| formula | space group | case | measured | method | remark | formation enthalpy [eV per atom] |
|---|---|---|---|---|---|---|
| Sc2OSeTe | R3m | - | - | DFT (PBE) | doubtful: it includes the strain energy of another functional's geometry | -1.9 |
| rock salt germanium selenide | - | - | GeSe (Pnma): formation enthalpy = -50.3 kJ/mol (298.15 K, fluorine combustion calorimetry) | PET-OMAD-S (machine-learned potential) | doubtful: it includes the strain energy of another functional's geometry | -0.2 |
| LaAu2Si2 | I4/mmm | - | - | PET-OMAD-S (machine-learned potential) | - | -0.7 |
| BaAu2Se2 | I4/mmm | - | - | DFT (PBE) | - | -0.7 |
| bromellite (beryllium oxide) | - | - | formation enthalpy = -143.1 kcal/mol (298 K) | SevenNet-0 (machine-learned potential) | - | -2.8 |
| β-mercury sulfide | - | - | formation enthalpy = -46.7 kJ/mol (298.15 K, critically selected value) | DFT (PBEsol) | - | -0.2 |
| ZrGe | Fm-3m | - | - | DFT (PBEsol) | - | -0.8 |
| InSi2TaO8 | I-4m2 | - | - | MACE-MPA-0 (machine-learned potential) | - | -2.6 |
| Sb3NTe3 | P-62m | - | - | PET-OMat-S (machine-learned potential) | - | 0.1 |
| ordered InP0.5Sb0.5 | P3m1 | - | - | DFT (PBE) | - | -0.1 |
| Sr3AsCl3 | Pm-3m | - | - | PET-OMat-S+D3(BJ) (machine-learned potential) | - | -2.2 |
| SnGe2C | P3m1 | - | - | PET-OMAD-S (machine-learned potential) | doubtful: it includes the strain energy of another functional's geometry | 0.5 |
| RuIr2TaO8 | Cmm2 | - | - | DFT (PBE) | - | -1.4 |
| Pb2TiSnO6 | Amm2 | - | - | TPSS | doubtful: it includes the strain energy of another functional's geometry | -2.0 |
| WPCl | P-6m2 | - | - | PBE+D3(BJ) | - | 0.0 |
| RuCo11 | Pmm2 | - | - | DFT (PBE) | - | 0.0 |
| ordered Mg0.5Cd0.5S | I-42d | - | - | DFT-LDA | - | -1.1 |
| GaAlO3 | R32 | R32 order with 12% unlike pairs | - | PBE+D3(BJ) | doubtful: it includes the strain energy of another functional's geometry | -2.4 |
| ordered Ga0.5Al0.5N | P3m1 | - | - | DFT (r2SCAN) | - | -1.2 |
| Sc3SbSe3Te3 | Pm | - | - | PBE+D3(BJ) | - | -1.1 |
| Hf6Co7Ga16 | Fm-3m | - | - | DFT (PBE) | - | -0.4 |
| ordered Na0.6Li0.4F | R-3m | - | - | revPBE+D3(BJ) | - | -3.0 |
| In2PAs | Cm | - | - | vdW-DF | doubtful: it includes the strain energy of another functional's geometry | -0.2 |
| ordered Hf0.5Zr0.5Si2 | Amm2 | - | - | DFT (PBE) | - | -0.6 |